At the HISS level, substitutional chlorine on the selenium site (next to 2 Mn) in CsGdMnSe3 in Cmcm, #63 (substituted fraction x = 1/18) (remark: not the ground state) shows a calculated widest gap near the Fermi level of 2.219 eV, a net spin moment of the cell of 71 μB and a largest spin moment on one atom of 7.044 μB.

At the DFT-r2SCAN level, substitutional antimony on the silicon site in SiO2 in P6_322, #182 (substituted fraction x = 1/12) shows a calculated widest gap near the Fermi level of 3.034 eV and a calculated gap between filled and empty levels of 1.012 eV. As measured, undoped SiO2 (phase not stated) has a band gap of 9.0 eV (indirect).

At the HSE03 level, Ba4Au2AsP in P2/m, #10 shows a calculated widest gap near the Fermi level of 1.054 eV and a calculated gap between filled and empty levels of 1.054 eV.

At the HISS level, substitutional indium on the platinum site in Sr3CuPtO6 in C2/c, #15 (substituted fraction x = 1/4) (remark: not the ground state; doubtful) shows a calculated widest gap near the Fermi level of 2.581 eV.

According to evGW0@PBEsol, BaLaNO in Pmc2_1, #26 (remark: doubtful: the step to a band edge, which was taken from another method's bands, may not hold here) has a calculated widest gap near the Fermi level of 1.758 eV and a calculated gap between filled and empty levels of 1.758 eV.

According to DFT-HSE06, a freestanding sheet of InSbSe3 has a calculated widest gap near the Fermi level of 1.183 eV and a calculated gap between filled and empty levels of 1.183 eV.

According to HSE06+SOC, Ba6S5Te in C2/m, #12 has a calculated widest gap near the Fermi level of 2.715 eV and a calculated gap between filled and empty levels of 2.715 eV.

At the DFT (LDA) level, In substituting for Ti in geikielite (MgTiO3) in R-3 (1 in 8) shows a calculated widest gap near the Fermi level of 3.287 eV and a calculated gap between filled and empty levels of 0.000 eV. Experiment gives undoped MgTiO3 (R-3) a band gap of 3.7 eV (298 K).

According to SOGGA11, a neutral Sb vacancy (next to 4 In) in In2Al3As3Sb2 in Imm2 (50-atom cell) has a calculated widest gap near the Fermi level of 0.571 eV and a calculated gap between filled and empty levels of 0.000 eV.

At the DFT-HSE06 level, Ga3Al3P4As2 in P-4m2, #115 shows a calculated widest gap near the Fermi level of 2.118 eV and a calculated gap between filled and empty levels of 2.118 eV.

At the DFT-PBEsol level, MgMnO2 in P21/m shows a calculated widest gap near the Fermi level of 1.161 eV and a calculated gap between filled and empty levels of 1.161 eV.

According to DFT-HSE06, substitutional nitrogen on the oxygen site (3-fold site) in BaSrSe2O8 in R-3, #148 (substituted fraction x = 1/32) has a calculated widest gap near the Fermi level of 3.038 eV, a calculated gap between filled and empty levels of 3.038 eV, a net spin moment of the cell of 1 μB and a largest spin moment on one atom of 0.639 μB.

According to r2SCANh+SOC, the neutral sulfur vacancy (site 6 of 6) in Hg5ZnS6 in P3m1, #156 (36-atom simulation cell) has a calculated widest gap near the Fermi level of 1.070 eV and a calculated gap between filled and empty levels of 1.070 eV.

At the HISS level, S substituting for Se in CsCuCdSe2 in Cmme (1 in 12) shows a calculated widest gap near the Fermi level of 3.178 eV and a calculated gap between filled and empty levels of 3.178 eV.

At the evGW@r2SCAN level, InGa7AsP7 in Pmm2, #25 (close dopant pair) shows a calculated widest gap near the Fermi level of 1.933 eV and a calculated gap between filled and empty levels of 1.933 eV.

At the ωB97X level, the neutral nitrogen vacancy (site 1 of 4) in Mg2SnSiN4 in P2_1, #4 (32-atom simulation cell) (remark: doubtful) shows a calculated widest gap near the Fermi level of 5.129 eV.

According to TPSSh, substitutional zinc on the mercury site (4-fold site) in Cs2H2Hg3OI8 in P1, #1 (substituted fraction x = 1/6) has a calculated widest gap near the Fermi level of 2.608 eV and a calculated gap between filled and empty levels of 2.608 eV.

At the B1WC level, substitutional bismuth on the yttrium site in Y2C3N6 in R-3c, #167 (substituted fraction x = 1/8) shows a calculated widest gap near the Fermi level of 4.449 eV and a calculated gap between filled and empty levels of 4.449 eV.

At the DFT-PBEsol level, substitutional chlorine on the oxygen site (1-fold site) in SrCaS2O8 in P-3m1, #164 (substituted fraction x = 1/24) shows a calculated widest gap near the Fermi level of 2.649 eV and a calculated gap between filled and empty levels of 0.787 eV.

According to DFT-HSE06, substitutional lanthanum on the gadolinium site in Gd2Ti2O7 in Fd-3m, #227 (substituted fraction x = 1/8) has a calculated widest gap near the Fermi level of 4.504 eV, a calculated gap between filled and empty levels of 4.504 eV, a net spin moment of the cell of 49 μB and a largest spin moment on one atom of 6.908 μB. Experimentally, undoped Gd2Ti2O7 (cubic pyrochlore, Fd-3m) has a band gap of 3.5 eV.

At the DFT-PBEsol level, substitutional scandium on the gadolinium site in hexagonal Gd2O3 (substituted fraction x = 1/12) shows a calculated widest gap near the Fermi level of 2.974 eV and a calculated gap between filled and empty levels of 2.974 eV. Measurements on undoped Gd2O3 (Ia-3) find a band gap of 5.5 eV.

At the DFT-r2SCAN level, a neutral aluminum antisite on the gallium site in GaAl5Sb6 in Pmm2, #25 (48-atom simulation cell) shows a calculated widest gap near the Fermi level of 1.364 eV and a calculated gap between filled and empty levels of 1.364 eV.

According to DFT-HSE06, chalcopyrite CuGaS2 has a calculated widest gap near the Fermi level of 2.183 eV and a calculated gap between filled and empty levels of 2.183 eV. As measured, it has a band gap of 2.43 eV (chalcopyrite).

According to N12, substitutional tellurium on the germanium site in scheelite-type ZrGeO4 (substituted fraction x = 1/4) has a calculated widest gap near the Fermi level of 2.537 eV and a calculated gap between filled and empty levels of 2.537 eV.